Simulation summary

When Sn2MgS3 [Immm] is calculated with DFT (PBEsol), the lowest optical phonon at the zone centre (negative if imaginary) is 44.12 cm⁻¹.
We ran r2SCAN meta-GGA on Lu2S2Se [Immm] and found that its static permittivity is 13.7.
When CoRuLaB2 [I-4m2] is calculated with DFT (PBEsol), the density of states within about 0.4 eV of the Fermi level is 0.482 states/eV per atom.
We ran HSE06 hybrid DFT on ZnPb3SeTe3 [Amm2] and found that its volume is 33.0 Å³/atom.
We ran DFT-LDA on SrFe2SiP [I4mm] (remark: doubtful: it includes the strain energy of another functional's geometry) and found that its energy of formation is -0.76 eV/atom.
When BN [Fmm2] ((010) biaxial strain, ε = +2%) is calculated with rev-vdW-DF2, the theoretical smallest direct gap is 4.350 eV. As measured, BN (hexagonal (layered), P63/mmc) has a smallest direct gap of 6.42 eV (film, 300 K, photocurrent excitation spectroscopy).
We ran PET-MAD-S 1.6 (machine-learned potential) on In6PSb2As3 [C2] and found that its longitudinal speed of sound in a polycrystal is 3.908 km/s, its transverse speed of sound in a polycrystal is 2.074 km/s and its elastic Debye temperature is 222.2 K.
When BiNi6V [P4/mmm] ((001) biaxial strain, ε = -3%) is calculated with SevenNet-0 (machine-learned potential), the volume is 12.1 Å³/atom.
We ran r2SCAN meta-GGA on α-MgLiP and found that its density is 1.936 g/cm³, its mean distance to the nearest neighbour is 2.588 Å, its lattice constant a is 5.977 Å and its mean distance from the P site to its 8 nearest neighbours is 2.588 Å. In the lab, it shows a = 6.021 Å (experimental value quoted from Pearson's Handbook).
We ran PET-MAD-S 1.6 (machine-learned potential) on Sb2SO6 [C2/c] and found that its volume is 14.2 Å³/atom.
We ran TPSS on BeGePAs [Cc] and found that its mean electron mass is 0.33 m_e.
We ran DFT-LDA on CaCu2GeTe4 [I-42m] ((100) biaxial strain, ε = -2.4%) and found that its volume is 28.7 Å³/atom.
We ran DFT (PBEsol) on MgPt2Si [I4/mmm] (on the lattice of MgPt2Ga) and found that its density of states within about 0.2 eV of the Fermi level is 0.692 states/eV per atom, its mean Fermi velocity is 4.183 10⁵ m/s, its Drude plasma energy (mean over directions) is 6.012 eV, its Drude plasma energy (in the basal plane) is 4.821 eV, its Drude plasma energy (along c) is 7.870 eV and its resistivity times mean free path, ρλ (mean over directions) is 8.943 10⁻¹⁶ Ω m².
We ran PET-MAD-S 1.6 (machine-learned potential) on KFrI2 [R-3m] ((0001) biaxial strain, ε = -1.5%) and found that its volume is 52.8 Å³/atom.
When BeZn3S4 [R3m] is calculated with ωB97X (remark: doubtful: differences from other cells or methods may come from unequal k-meshes, smearings or other settings), the theoretical smallest direct gap is 9.074 eV.
We ran r2SCAN meta-GGA on In3AlAs3P [Pmm2] and found that its highest zone-centre vibration of the computed cell is 370.6 cm⁻¹ and its energy of mixing from In3AlP4 and In3AlAs4 in the Pmm2 structure is 3.524 meV/atom.